Within DFT (PBEsol), tetragonal CaRhNiGe$_{2}$ in #119 is found to have a V/N of 16.8 A^3/atom.

Within DFT-LDA, rhombohedral HgPb$_{3}$S$_{3}$Se in #160 is found to have a V/N of 23.9 A^3/atom.

tetragonal Al$_{4}$P$_{3}$As in #115 (uniaxial [100] strain of -1.6%) was studied in DFT (PBEsol), where its V/N equals 20.9 A^3/atom.

orthorhombic CuSi in #71 (at 10 gigapascals) was studied in AM05, where its V/N equals 12.8 A^3/atom.

TaNb2P3 in Imm2 was studied in r2SCAN meta-GGA, where its V/N equals 15.9 A^3/atom.

Within SG4, scheelite ScVO$_{4}$ (+1.5% isotropic strain within the (001) plane) is found to have a V/N of 10.5 A^3/atom. As measured, unstrained ScVO4 (I41/amd) has a volume of 11.79 Å³/atom (296 K, diffraction).

orthorhombic ZnHfO$_{3}$ in #62 was studied in r2SCAN meta-GGA, where its V/N equals 11.3 A^3/atom.

Within vdW-DF-cx, orthorhombic SiC in #44 (at 8 gigapascals) is found to have a V/N of 11.1 A^3/atom. In the lab, SiC (R3m) at ambient pressure shows a volume of 10.35 Å³/atom (diffraction).

Within PET-OMAD-S+D3(BJ) (machine-learned potential), ferroelectric orthorhombic HfO$_{2}$ is found to have a V/N of 10.8 A^3/atom. When HfO2 (P21/c) is measured, the volume is 11.53 Å³/atom (diffraction).

Within r²SCAN-L, cubic IrAu$_{3}$ in #221 is found to have a V/N of 17.1 A^3/atom.

Ti3Si4C7 in R3m (+1% biaxial strain in the (10-10) plane) was studied in HSE06 hybrid DFT, where its V/N equals 11.6 A^3/atom.

Within rev-vdW-DF2, rhombohedral PtN$_{2}$O$_{2}$ in #166 (at 3 gigapascals) is found to have a V/N of 12.7 A^3/atom.

orthorhombic TaMo$_{4}$W in #38 was studied in EAM (force field), where its V/N equals 16.0 A^3/atom.

Ir4Sn3Pb5 in P-43m was studied in revTPSS, where its V/N equals 22.8 A^3/atom.

hexagonal Nb$_{4}$AuC$_{2}$S in #187 was studied in r²SCAN+D3(BJ), where its V/N equals 14.2 A^3/atom.

Within HSE06 hybrid DFT, GaAl3Sb3As in Pmm2 (-0.75% biaxial strain in the (100) plane) is found to have a V/N of 27.3 A^3/atom.

Within r²SCAN+rVV10, spinel CdIn$_{2}$O$_{4}$ is found to have a V/N of 13.8 A^3/atom. In experiments on it, the volume is 13.75 Å³/atom (diffraction).

Within r2SCAN meta-GGA, Pb3HgSe2Te2 in R-3m is found to have a V/N of 30.4 A^3/atom.

Within TM, tetragonal Mg$_{5}$Se$_{2}$Te$_{3}$ in #119 (uniaxial [001] strain of +1.6%) is found to have a V/N of 30.1 A^3/atom.

Within PET-MAD-S 1.6+D3(BJ) (machine-learned potential), HfSn2GeO8 in Immm is found to have a V/N of 11.5 A^3/atom.

Within r²SCAN+D4, TeSe3 in R-3c is found to have a V/N of 24.6 A^3/atom.

Within DFT (PBEsol), Al3B2As5 in R3m (+1.2% biaxial strain in the (10-10) plane) is found to have a V/N of 19.3 A^3/atom.

Within rSCAN, tetragonal SrCuGe$_{3}$ in #107 is found to have a V/N of 19.9 A^3/atom.

Within DFT (PBEsol), tetragonal Na$_{2}$CuSbS$_{4}$ in #121 is found to have a V/N of 24.0 A^3/atom.

orthorhombic NbWO$_{4}$ in #65 was studied in DFT (PBEsol), where its V/N equals 11.3 A^3/atom.

Within DFT (PBEsol), orthorhombic MgCuO₂ in #67 (+3% strain applied along the [010] axis) is found to have a V/N of 9.4 A^3/atom.

Within PBEsol+D3(BJ), tetragonal SrC$_{2}$ in #139 is found to have a V/N of 18.2 A^3/atom. Experiment gives it a volume of 19.09 Å³/atom (diffraction).

cubic Ta$_{2}$WAl in #225 was studied in rev-vdW-DF2, where its V/N equals 16.8 A^3/atom.

Sc2PdRh in P4/mmm was studied in DFT (PBEsol), where its V/N equals 16.8 A^3/atom.

CuAl2-type Ta$_{2}$Ni in #140 (+1.5% isotropic strain within the (001) plane) was studied in PET-MAD-S 1.6 (machine-learned potential), where its V/N equals 15.6 A^3/atom. Experimentally, unstrained Ta2Ni (I4/mcm) has a volume of 15.69 Å³/atom (diffraction).

3R-TaS$_{2}$ (uniaxial [0001] strain of -2%) was studied in optB88-vdW, where its V/N equals 19.2 A^3/atom. Experimentally, unstrained TaS2 (Fmm2) has a volume of 35.06 Å³/atom (diffraction).

hexagonal CrB$_{2}$ in #194 was studied in HSE06 hybrid DFT, where its V/N equals 7.6 A^3/atom. As measured, CrB2 (P6/mmm) has a volume of 7.82 Å³/atom (diffraction).